NiRh6Al5 (Cmmm) by r²SCAN -> maximum sphere-projected spin moment 1.06 μ_B
Ga2VBr2Cl6 (P-3) by r2SCAN+U+rVV10 -> maximum sphere-projected spin moment 2.49 μ_B
Ru2MnSn (Fm-3m) by r²SCAN -> maximum sphere-projected spin moment 3.63 μ_B [experiment: ordered moment 3.4 μB (for Mn, 15 K, neutron powder diffraction)]
AgBiPdF6 (P42nm) by r²SCAN -> maximum sphere-projected spin moment 1.41 μ_B, total energy of the lowest non-AM ordering minus that of the lowest AM ordering -5.4 meV per magnetic atom
Rb3PuSb2Te6 (C2/m) by r2SCAN+rVV10 -> maximum sphere-projected spin moment 4.98 μ_B
CuScTeO6 (P42nm) by r²SCAN -> maximum sphere-projected spin moment 1.03 μ_B, total energy of the lowest non-AM ordering minus that of the lowest AM ordering -46 meV per magnetic atom
D023 MnPd3 by r²SCAN -> maximum sphere-projected spin moment 4.20 μ_B [experiment: ordered moment 4.1 μB (long-period Cu3Au-type superlattice, powder, for Mn, neutron diffraction)]
WFe5Al4 (P4/mmm) by r²SCAN -> maximum sphere-projected spin moment 2.23 μ_B